{"compound": "Ba2Sb2Se5", "space_group": "P2_1/c", "method": "PBEsol", "bulk modulus [GPa]": 22}
{"compound": "Cd5SeTe4", "space_group": "R3m", "system": "-3% biaxial strain in the (0001) plane, other dimensions held", "method": "HSE06", "calculated energy band gap [eV]": 1.28, "observed": "unstrained Cd5SeTe4 (alloy, F-43m): band gap 1.43 eV (photoluminescence)"}
{"compound": "LaCuTe2", "space_group": "P-42_1m", "method": "HSE06", "largest normal-mode wavenumber at the simulation cell's Brillouin-zone center [cm-1]": 153.4}
{"compound": "Sc2SbTe", "space_group": "P-6m2", "system": "on the lattice of Sc2SbSe", "method": "HSE06", "calculated energy band gap [eV]": 0.00}
{"compound": "Sc2S2Te", "space_group": "Immm", "system": "+3% biaxial strain in the (100) plane", "method": "r2SCAN", "low-frequency dielectric constant": 20.8}
{"compound": "SrMgAu2Ga2", "space_group": "P-3m1", "method": "PET-OMAD-S (machine-learned potential)", "V/N [Å3/atom]": 20.9}
{"compound": "TaPdGe2", "space_group": "P4/nmm", "method": "HSE06", "V/N [Å3/atom]": 16.0}
{"compound": "In3GaAsSb3", "space_group": "R3m", "method": "HSE06", "calculated energy band gap [eV]": 0.00}
{"compound": "Zr3Ag2AuAl3", "space_group": "P-62m", "method": "PBEsol", "calculated energy band gap [eV]": 0.00}
{"compound": "Sr3PN", "space_group": "Cm", "method": "BLYP", "remark": "doubtful: it includes the strain energy of another functional's geometry", "Sr3N2–Sr3P2 mixing energy (C2/m endmembers as reference) [meV per atom]": 81.24}
{"compound": "GaAl2BP4", "space_group": "Pmm2", "system": "at 3 GPa", "method": "SevenNet-l3i5 (machine-learned potential)", "V/N [Å3/atom]": 17.2}
{"compound": "CuAlSnSe4", "space_group": "I-4", "system": "-1% biaxial strain in the (001) plane", "method": "HSE06", "remark": "without LO-TO splitting", "ω_max(Γ) [cm-1]": 357}